DFT results

Task: estimate the GGA-PBE result for Cl₃Cs₂I₃Pb₂ [Pmmm].
Answer: electron band mass 0.19 m_e

Task: estimate the r²SCAN result for SSe₃Zr₂ [Cm].
Answer: calculated minimum vertical band gap 0.488 eV

Q: What does PET-OMat-S+D3(BJ) (machine-learned potential) give for rutile tin dioxide?
A: The C11 is 56.72 GPa, the C12 is 313.1 GPa, the C13 is 133.5 GPa, the C33 is 379.4 GPa and the C44 is 88.29 GPa.
When it is measured, the C11 is 261.7 GPa (cassiterite (rutile structure), 298 K), the C12 is 177.2 GPa (cassiterite (rutile structure), 298 K), the C13 is 155.5 GPa (single crystal), the C33 is 449.6 GPa (single crystal) and the C44 is 103.1 GPa (single crystal, 300 K).

Q: What does GGA-PBE give for CoPd₂PtSi₄ [Pm]?
A: The density of states N(E) averaged over approximately E_F ± 0.2 eV is 0.277 states/eV per atom.